Crystal, Symmetry, Case, Method, Remark, Result, lab value
CaWO4 (calcium tungsten oxide), "C2/c, #15", "Co-on-W substitution, 1 in 4", HSE06, -, theoretical width of the largest electronic gap close to EF 2.159 eV; theoretical energy gap between occupied and unoccupied states 2.159 eV; total spin moment per cell 3 Bohr magnetons; largest local magnetic moment (spin contribution) 1.864 Bohr magnetons, -
InSb (indium(III) antimonide), "P3m1, #156", "Mn-on-In substitution, 1 in 18", HSE06, -, theoretical width of the largest electronic gap close to EF 0.213 eV; total spin moment per cell 4 Bohr magnetons; largest local magnetic moment (spin contribution) 4.386 Bohr magnetons, "undoped InSb (sphalerite, F-43m): band gap 0.18 eV (at Γ)"
K2AuAsS4, "P21/m, #11", "neutral Au-on-As antisite defect, 32-atom cell", HSEsol, -, theoretical width of the largest electronic gap close to EF 0.540 eV; theoretical energy gap between occupied and unoccupied states 0.504 eV, -
Rb2PdF2Cl2, "Pmm2, #25", "neutral F vacancy defect, 28-atom cell", HSE06, doubtful, theoretical width of the largest electronic gap close to EF 2.227 eV, -
InGa2As3, "Pmm2, #25", -, HSE06, -, theoretical width of the largest electronic gap close to EF 0.842 eV; theoretical energy gap between occupied and unoccupied states 0.842 eV, -
Mo3S4, R-3, -, SCAN+rVV10, -, theoretical width of the largest electronic gap close to EF 0.527 eV; theoretical energy gap between occupied and unoccupied states 0.000 eV, "band gap 0 eV (Mo6PbS8 type, a metal, no gap)"
ordered ZnS0.25Se0.5Te0.25, "Amm2, #38", -, r2SCAN, -, theoretical width of the largest electronic gap close to EF 1.119 eV; theoretical energy gap between occupied and unoccupied states 1.119 eV, -
ordered Sn0.75Si0.25O2, "Immm, #71", "neutral Sn vacancy defect (site 1 of 2), 36-atom cell", HSE06, -, theoretical width of the largest electronic gap close to EF 1.659 eV; theoretical energy gap between occupied and unoccupied states 0.000 eV; total spin moment per cell 4 Bohr magnetons; largest local magnetic moment (spin contribution) 0.565 Bohr magnetons, -
hexagonal Ga2S3, P61, "B substituting for Ga (site 2 of 2), 1 in 12", HSE06, -, theoretical width of the largest electronic gap close to EF 2.981 eV; theoretical energy gap between occupied and unoccupied states 2.981 eV, "undoped Ga2S3 (monoclinic, Cc): band gap 3.05 eV (single crystal, 300 K, thermoreflectance)"
Zn3Mo2O9, P21/m, "In substituting for Mo (site 2 of 2), 1 in 4", B1WC, -, theoretical width of the largest electronic gap close to EF 2.487 eV; theoretical energy gap between occupied and unoccupied states 1.066 eV; total spin moment per cell 3 Bohr magnetons; largest local magnetic moment (spin contribution) 0.756 Bohr magnetons, -
Cs3H2F, "I4/mmm, #139", "Cl-on-F substitution, 1 in 5", HSE06, -, theoretical width of the largest electronic gap close to EF 3.691 eV; theoretical energy gap between occupied and unoccupied states 3.691 eV, -
B6PAs3Sb2, "P3m1, #156", "Bi-on-As substitution (site 1 of 3), 1 in 12", GLLB-SC, -, theoretical width of the largest electronic gap close to EF 0.782 eV; theoretical energy gap between occupied and unoccupied states 0.782 eV, -
Ag2CdSnS4, I-42m, "P substituting for S, 1 in 16", HSE06, -, theoretical width of the largest electronic gap close to EF 0.782 eV; theoretical energy gap between occupied and unoccupied states 0.000 eV, -
Mg3Zn5S8, P3m1, "As substituting for S (site 5 of 8), 1 in 24", r2SCAN+D3(BJ), -, theoretical width of the largest electronic gap close to EF 2.074 eV; theoretical energy gap between occupied and unoccupied states 0.000 eV, -
AgAl3As2Se2, "P-4m2, #115", "I-on-Se substitution, 12.5% I", TASK, -, theoretical width of the largest electronic gap close to EF 2.285 eV; theoretical energy gap between occupied and unoccupied states 0.000 eV, -
Sn3GeSi2, "I-4m2, #119", "neutral Sn-on-Ge antisite defect, 30-atom cell", PBEsol, -, theoretical width of the largest electronic gap close to EF 0.204 eV; theoretical energy gap between occupied and unoccupied states 0.204 eV, -
GaS (gallium(II) sulfide), "R-3m, #166", "Ir-on-S substitution, 1 in 14", rVV10, -, theoretical width of the largest electronic gap close to EF 1.052 eV; theoretical energy gap between occupied and unoccupied states 0.000 eV, "GaS (3-layer polytype, R-3m): band gap 2.55 eV (film, room-temperature photoluminescence)"
ZrSi2C3, "Pmm2, #25", -, HSE06, -, theoretical width of the largest electronic gap close to EF 0.846 eV; theoretical energy gap between occupied and unoccupied states 0.846 eV, -
Sb2SSe2, R3m, "As substituting for S, 1 in 7", HSE06+D3(BJ), -, theoretical width of the largest electronic gap close to EF 0.343 eV; theoretical energy gap between occupied and unoccupied states 0.000 eV, "Sb2SSe2 (alloy, Pnma): band gap 1.25 eV (nanostructure, optical absorption)"
Mg4Zn8S11N, "Cm, #8", -, HSE06, -, theoretical width of the largest electronic gap close to EF 3.295 eV; theoretical energy gap between occupied and unoccupied states 0.000 eV, -
RbCrCl3, "C2/c, #15", -, HSE06, not the ground state, theoretical width of the largest electronic gap close to EF 3.210 eV; theoretical energy gap between occupied and unoccupied states 3.210 eV; largest local magnetic moment (spin contribution) 3.714 Bohr magnetons, -
SrRuAlO6, "P312, #149", -, HSE06, -, theoretical width of the largest electronic gap close to EF 1.124 eV; theoretical energy gap between occupied and unoccupied states 1.124 eV; largest local magnetic moment (spin contribution) 0.599 Bohr magnetons, -
SrCa2As2, "P-3m1, #164", -, vdW-DF-cx, -, theoretical width of the largest electronic gap close to EF 1.747 eV; theoretical energy gap between occupied and unoccupied states 1.747 eV, -
K2CdN12, "C2/m, #12", -, HSE06, -, theoretical width of the largest electronic gap close to EF 4.342 eV; theoretical energy gap between occupied and unoccupied states 4.342 eV, -
KHgC2N2I, "Cmcm, #63", "neutral I vacancy defect, 28-atom cell", vdW-DF3-opt1, -, theoretical width of the largest electronic gap close to EF 2.381 eV; theoretical energy gap between occupied and unoccupied states 0.000 eV, -
ordered Mg0.375Cd0.625S0.75Se0.25, "Cm, #8", "neutral S vacancy defect (site 6 of 6), 32-atom cell", MVS, -, theoretical width of the largest electronic gap close to EF 2.177 eV; theoretical energy gap between occupied and unoccupied states 2.177 eV, -
In2Al6As3Sb5, R3m, -, HSE06, -, theoretical width of the largest electronic gap close to EF 0.480 eV; theoretical energy gap between occupied and unoccupied states 0.480 eV, -
Cs2LiCrI6, P-3m1, "neutral O interstitial, 30-atom cell", HSE06, -, theoretical width of the largest electronic gap close to EF 1.869 eV; theoretical energy gap between occupied and unoccupied states 1.869 eV; total spin moment per cell 11 Bohr magnetons; largest local magnetic moment (spin contribution) 3.330 Bohr magnetons, -
TlAu3O6, C2/m, "Mn substituting for Au (site 2 of 2), 1 in 9", HSE06, -, theoretical width of the largest electronic gap close to EF 2.169 eV; theoretical energy gap between occupied and unoccupied states 2.169 eV; total spin moment per cell 4 Bohr magnetons; largest local magnetic moment (spin contribution) 3.426 Bohr magnetons, -
ZnIn2GeO6, "R3, #146", -, r2SCANh, -, theoretical width of the largest electronic gap close to EF 3.026 eV; theoretical energy gap between occupied and unoccupied states 3.026 eV, -
SrSc2O4, Cmcm, -, vdW-DF3-opt1, -, theoretical width of the largest electronic gap close to EF 2.778 eV; theoretical energy gap between occupied and unoccupied states 2.778 eV, -
TiSi4C5, "Cm, #8", "neutral C-on-Si antisite defect (site 4 of 4), 30-atom cell", r2SCAN, -, theoretical width of the largest electronic gap close to EF 1.602 eV; theoretical energy gap between occupied and unoccupied states 1.602 eV, -